## Ni5Cu (P-6m2)
DFT-r2SCAN results
net magnetic moment μ: 0.57 μB/atom

## trigonal Bi1 O6 Ru2 (P3̄1m, no. 162), +3% biaxial strain in the (0001) plane, other dimensions held
LAK results
theoretical energy gap: 0.00 eV

## Tl-2212 (Ba₂CaCu₂Tl₂O₈), at 4 GPa
r2SCAN+rVV10 results
DOS within ~0.4 eV of EF: 0.142 states/eV per atom

## cubic F6 Fe1 Nb1 (Fm3̄m, no. 225)
rVV10 results
atomic volume: 16.6 Å3/atom
lab value: F6 Fe1 Nb1 (R-3): volume = 14.85 Å³/atom (diffraction)

## monoclinic Al1 Ga1 N2 (C2/m, no. 12)
DFT-r2SCAN results
me*: 0.33 m_e

## monoclinic Pt2 Se6 Zr1 (C2/m, no. 12), -1.2% biaxial strain in the (001) plane
rev-vdW-DF2 results
theoretical energy gap: 0.29 eV

## tetragonal Ga1 Lu1 Sn2 (P4/nmm, no. 129)
DFT-r2SCAN results
atomic volume: 22.8 Å3/atom

## Ti6CoPd (Pm-3)
DFT-HSE06 results
atomic volume: 15.2 Å3/atom

## rhombohedral calcium hexafluorotitanate (R3̄m, no. 166)
DFT-HSE06 results
theoretical energy gap: 6.54 eV

## B3 magnesium telluride, -0.5% biaxial strain in the (110) plane
HSE06@PBE results
theoretical energy gap: 3.24 eV
lab value: unstrained MgTe (F-43m): band gap = 3.67 eV (2 K)

## Hf6PtSn (P-3)
PET-OMat-S (machine-learned potential) results
atomic volume: 20.8 Å3/atom

## monoclinic Mn1 Pt1 Si2 (P2₁, no. 4), spins ferromagnetic
DFT-r2SCAN results
net magnetic moment μ: 0.51 μB/atom

## orthorhombic F5 Lu1 Sr1 (Immm, no. 71), on the lattice of SrScF5
DFT-r2SCAN results
remark: doubtful
hole eff. mass (directional harmonic avg.): 3.712 m_e

## orthorhombic Hf1 O8 Si1 Sn2 (Pmmn, no. 59)
DFT-r2SCAN results
atomic volume: 11.0 Å3/atom

## Ag2Cu5 (R-3m)
DFT-PBEsol results
vt (polycrystal): 2.144 km/s
elastic-constant Debye temperature TD: 305.4 K

## tetragonal Al2 Cr1 Ge1 (I4/mmm, no. 139), at 5 GPa
CHGNet 0.3.0 (machine-learned potential) results
atomic volume: 13.8 Å3/atom

## Ba3EuTi4O10 (I4/mmm)
HISS results
net magnetic moment μ: 0.39 μB/atom

## Xe (P63/mmc), at 4.5 GPa
PET-OMat-S+D3(BJ) (machine-learned potential) results
remark: without LO-TO splitting
highest Γ-point phonon frequency: 90 cm⁻¹

## cubic Ba1 H6 Si1 (Fm3̄m, no. 225)
DFT-PBEsol results
remark: without LO-TO splitting
highest Γ-point phonon frequency: 1972 cm⁻¹

## cubic Ir1 Nb1 O6 Sr2 (Fm3̄m, no. 225)
DFT-PBEsol results
remark: doubtful
me*: 0.38 m_e

## SrZrSbPO8 (Cm), on the lattice of SrZrSbAsO8
AM05 results
me*: 0.90 m_e

## tetragonal Hg1 Pb3 Se4 (P4/mmm, no. 123)
vdW-DF3-opt2 results
remark: doubtful: it includes the strain energy of another functional's geometry
E_f: -0.43 eV/atom

## C32H26P2O4 (P-1)
r2SCAN+D3(BJ) results
E_f: -0.17 eV/atom

## tetragonal Al5 Sr2 Zn3 (P4̄m2, no. 115)
DFT-PBEsol results
atomic volume: 20.6 Å3/atom